Computed values

## BaTiWO6 (space group #26)
HSE06 results
calculated band gap Eg: 3.15 eV

## In3Ta2O6 (space group #12)
r²SCAN+rVV10 results
calculated band gap Eg: 0.00 eV

## ordered NaIn0.5Al0.5Sn2 (space group #4)
HSE06 results
calculated band gap Eg: 0.65 eV

## ordered Ga0.6Al1.4Se3 (space group #9)
r²SCAN results
calculated band gap Eg: 2.27 eV

## La2ZnGeC6 (space group #187)
PBEsol results
calculated band gap Eg: 0.00 eV

## LaAuBi2 (space group #129)
optB86b-vdW results
calculated band gap Eg: 0.00 eV

## AgScTe2 (space group #164)
r²SCAN+rVV10 results
calculated band gap Eg: 0.40 eV

## MgSnVO3F3 (space group #29)
HSE06 results
calculated band gap Eg: 2.94 eV

## Cs2BeSnTe4 (space group #70)
HSE06 results
calculated band gap Eg: 1.81 eV

## YHS (space group #194)
r²SCANh results
calculated band gap Eg: 3.06 eV

## ZrGeTe (space group #129)
r²SCAN results
calculated band gap Eg: 0.00 eV
experiment: band gap = 0 eV (tetragonal ZrSiS-type (PbFCl-type), metallic, no gap)

## GaSiS (space group #166)
TASK results
calculated band gap Eg: 2.09 eV

## Pb2Te7O16 (space group #5)
HSE06 results
calculated band gap Eg: 3.84 eV

## Cu2ZnGeO4 (space group P2/m)
HSE06 results
calculated band gap Eg: 2.10 eV

## Pb5InTe4 (space group I4/mmm)
PBEsol results
calculated band gap Eg: 0.00 eV

## CaCu2SnGeTe4 (space group Cm)
HSE06 results
calculated band gap Eg: 0.92 eV

## ordered ZnI2.5Cl0.5 (space group #51)
r²SCANh results
calculated band gap Eg: 2.07 eV

## ErBO3 (space group P-1)
HSE06 results
remark: 4f levels left out
calculated band gap Eg: 6.94 eV

## NdRhGe3 (space group I4mm)
r²SCAN results
remark: 4f levels left out
calculated band gap Eg: 0.00 eV

## Y2S3 (space group Pnma)
TASK results
calculated band gap Eg: 1.53 eV
experiment: Y2S3 (monoclinic, P21/m): band gap = 2.58 eV

## RaPbF6 (space group #67)
DD-r²SCANH with spin-orbit coupling results
calculated band gap Eg: 6.75 eV

## Na2SbAsSe4 (space group #2)
HSE06 results
calculated band gap Eg: 1.17 eV

## Ba5Bi6 (space group #43)
HSE06 results
calculated band gap Eg: 0.79 eV

## Mg2BeP2 (space group #156)
HSE06 results
calculated band gap Eg: 1.46 eV